Computed values

1. Ir3Co (Pm-3m), (001)-plane biaxial strain: +2.4%: PET-OMAD-S (machine-learned potential) cell volume per atom 13.5 Å^3/atom
2. C12H12S4 (P21/c), under an applied pressure of 2 GPa: PET-MAD-S 1.6+D3(BJ) (machine-learned potential) (remark: doubtful: the cell isn't fully relaxed) cell volume per atom 9.0 Å^3/atom [lab value: C12H12S4 (P21/c) at ambient pressure: volume = 10.66 Å³/atom (296 K, diffraction)]
3. PdZrGe2 (P4/nmm): PBEsol cell volume per atom 16.9 Å^3/atom
4. SnSe (P21/m), ε_[100] = -3%, uniaxial: r2SCAN+rVV10 cell volume per atom 26.5 Å^3/atom [lab value: unstrained SnSe (Fm-3m): volume = 27.27 Å³/atom (diffraction)]
5. Y3P2Bi (P-3m1), under an applied pressure of 1 GPa: PBEsol cell volume per atom 24.1 Å^3/atom
6. PtVNb2 (P42/mmc), spin polarization neglected: HSEsol cell volume per atom 15.7 Å^3/atom
7. Al2Ga2B3As7 (R3m), (0001)-plane biaxial strain: -1.5%: PBEsol cell volume per atom 18.3 Å^3/atom
8. CdPtVLi (F-43m): TM cell volume per atom 14.8 Å^3/atom
9. TiS2 (R-3m): r2SCAN+rVV10 cell volume per atom 21.2 Å^3/atom [lab value: TiS2 (C2/m): volume = 39.12 Å³/atom (diffraction)]
10. ZrSeTe (Immm), under an applied pressure of 4.5 GPa: rVV10 cell volume per atom 26.5 Å^3/atom
11. Ga7P4As3 (R3m): PBEsol cell volume per atom 21.2 Å^3/atom
12. H4MnO2Cl2 (C2/m), ε_[001] = +3%, uniaxial: r2SCAN (remark: not the ground state) cell volume per atom 13.0 Å^3/atom [lab value: unstrained H4MnO2Cl2 (C2/m): volume = 13.22 Å³/atom (diffraction)]
13. InAsO4 (P21/c): PBEsol cell volume per atom 10.9 Å^3/atom
14. Cr3Ti2Hf2N7 (R3m), under an applied pressure of 3 GPa: PBEsol cell volume per atom 9.4 Å^3/atom
15. Sr2BaPBi (P4/mmm): TM cell volume per atom 39.8 Å^3/atom
16. CoTi2Sb (P21/m): PBEsol cell volume per atom 16.5 Å^3/atom